Calculated properties

Calculations on C14H18Ag2Cl4N2 (space group C2/m) (+3% biaxial strain in the (001) plane) with r2SCAN+D3(BJ) yield an average volume per atom of 11.6 Å³ per atom.
Measurements on C4H10F4GeS2 (P21/c) at ambient pressure find a volume of 10.28 Å³/atom (120 K, diffraction). Calculations on C₄H₁₀F₄GeS₂ (space group P2₁/c) (at 1.5 gigapascals) with HSE06+D3(BJ) yield an average volume per atom of 9.4 Å³ per atom.